Simulation summary

| Formula | Symmetry | Case | Method | Calculated band gap [eV] | experimental value |
|---|---|---|---|---|---|
| InGa3Al2P6 | P3m1 | - | rSCAN | 1.40 | - |
| Ge4RuP4 | P1 | +3% biaxial strain in the (001) plane, other dimensions held | HSE06 | 1.70 | - |
| ZnIn₆SiN₈ | P4̄2m | - | HSE06 | 0.95 | - |
| Cr₈Al₃B | P422 | using the W₈Al₃B cell parameters | BLYP | 0.00 | - |
| trirutile MgTa₂O₆ | - | +1.6% uniaxial strain parallel to [110] | DD-RSH-CAM | 5.50 | MgTa2O6 (P42/mnm): optical gap 4.28 eV (at an unstated temperature, from the absorption edge in transmission, on a single crystal) |
| Ba3TiS4O | R3m | - | HSE06 | 3.22 | - |
| Zr₃HfCN₃ | P4mm | - | HSE06 | 0.00 | - |
| NbSbP2O10 | P4mm | +0.8% biaxial strain in the (001) plane | HISS+SOC | 4.17 | - |
| Mg2SiGeSb4 | I-4 | - | PBEsol | 0.49 | - |
| AgAuCuZn | Pmmm | - | HSE06 | 0.00 | - |
| GeClI | Pnma | - | rVV10 | 2.36 | - |
| Zr₂PdPt₃Al₂ | P3m1 | using the Zr₂PdNi₃Al₂ cell parameters | LDA | 0.00 | - |
| GePb₂Te₃ | P3̄m1 | under 4 GPa pressure | optB88-vdW | 0.55 | - |
| K₂ClBr | R3̄m | - | HSE06 | 5.71 | - |
| HfTa₂TiN₂ | Pm | - | HSE06 | 0.00 | - |
| SrTiP2O8 | C2/m | - | rSCAN | 3.03 | SrTiP2O8 (phase not stated): optical gap 3.6 eV (UV absorption edge, UV-Vis absorption) |
| TaFeNiGa | I4̄m2 | - | PBEsol | 0.00 | - |
| CdGa₄P₄Se | R3m | +0.5% uniaxial strain parallel to [0001] | GW (G₀W₀@PBE) | 2.04 | - |
| Ta₃NbAs₄ | C2 | - | r2SCAN+SOC | 0.00 | - |
| Li₂TlPO₄ | I4̄2m | - | HSE06 | 4.54 | - |
| LaLiSTe | R3̄m | ε_biax = -0.75% in the (101̄0) plane | HSE12s | 2.80 | - |
| Cu2HgGeS2Te2 | Fmm2 | - | MS-PBEl | 0.00 | - |
| NbMoSe₃Te | P3m1 | ε_biax = -2% in the (0001) plane | HSE06+D3(BJ) | 0.00 | - |
| HfTi₂Au | P4/mmm | - | r2SCAN+SOC | 0.00 | - |